DFT results

* GeC (P63/mmc, no. 194), started as NiAs type: rev-vdW-DF2 volume per atom 11 Å³/atom
* tetragonal PtS, +1.5% biaxial strain in the (001) plane: DFT (PBEsol) volume per atom 19 Å³/atom; vs experiment: unstrained PtS (P42/mmc): volume 18.36 Å³/atom (diffraction)
* Ti3HfCN3 (Amm2, no. 38): GFN1-xTB (tight binding) volume per atom 10 Å³/atom
* lithium mercury carbide LiHgC12 (P6/mmm, no. 191): GFN1-xTB (tight binding) volume per atom 12 Å³/atom
* Pt-Cu compound PtCu5 (C2/m, no. 12): DFT (r2SCAN) volume per atom 12 Å³/atom
* Cu3TeS3Cl (R3m, no. 160), -1.6% biaxial strain in the (10-10) plane: DFT (PBE) volume per atom 20 Å³/atom; vs experiment: unstrained Cu3TeS3Cl (R3m): volume 20.25 Å³/atom (diffraction)
* sodium tantalum oxide Na3TaO8 (I-42m, no. 121): DFT (r2SCAN) volume per atom 12 Å³/atom
* Ga2Te3 (R-3m): PBE+D3(BJ) volume per atom 26 Å³/atom